Calculated properties

Task: estimate the PET-OMat-S (machine-learned potential) result for Ba₃Pb₃V₄S₁₆ (space group C2/m, No. 12).
Answer: volume 27.3 Å³ per atom

Task: estimate the vdW-DF-cx result for Hf3ZrC2N2 (space group Pm) (+1% uniaxial strain along [001]).
Answer: density of states within about 0.2 eV of the Fermi level 0.250 states/eV per atom

Task: estimate the DFT-PBE result for 1T-PtSe2 (space group P-3m1) (remark: doubtful).
Answer: density of states within about 0.2 eV of the Fermi level 0.220 states/eV per atom and mean Fermi velocity 4.297 10⁵ m/s

Task: estimate the r2SCAN+D3(BJ) result for PtPdTe2S2 (space group Pm) (-1.6% biaxial strain in the (001) plane).
Answer: volume 21.0 Å³ per atom

Task: estimate the DFT-PBEsol result for HfTi₃O₈ (space group C222, No. 21) (at 4 GPa) (remark: doubtful).
Answer: hole mass (harmonic mean over directions) 2.194 m_e

Q: What does DFT-PBEsol give for CuZr (space group Pm-3m)?
A: The volume is 16.8 Å³ per atom.

Task: estimate the r2SCAN+rVV10 result for CrMoB₈ (space group C2/m, No. 12) ((010) in-plane biaxial strain of +3%, no out-of-plane cell relaxation).
Answer: theoretical band gap 0.00 eV

Experiment gives unstrained AlN (P63mc) a volume of 10.43 Å³/atom (diffraction).
Task: estimate the DFT-PBEsol result for wurtzite aluminium nitride (ε_biax = +0.5% in the (0001) plane).
Answer: volume 10.5 Å³ per atom